Simulation summary

- Mn2(SO4)(OH)2 [C2/c]: r2SCAN+U (remark: without LO-TO splitting) top zone-centre optical mode 3652 cm⁻¹
- FeTa₂S₆ [Cm, monoclinic]: r2SCAN+rVV10 and r2SCAN strongest infrared line wavenumber 181 cm⁻¹, absolute infrared intensity of the most intense band 312 km/mol, total IR intensity 1253 km/mol, highest LO frequency of the IR-active modes 414 cm⁻¹
- X1-gadolinium oxyorthosilicate: PBEsol static k value 15.9
- IrGe [Pnma, orthorhombic]: r2SCAN ħω_p 5.1 eV, vF,rms 0.55 ×10⁶ m/s, spin-summed Fermi-level DOS 0.52 per eV per atom, λ 0.82, λtr 0.82, energy below which phonons contribute 50% of the transport coupling constant λtr 8.5 meV [measured: electron–phonon coupling constant 0.78 (polycrystal, by McMillan's formula, McMillan formula from measured Tc and calorimetric Debye temperature)]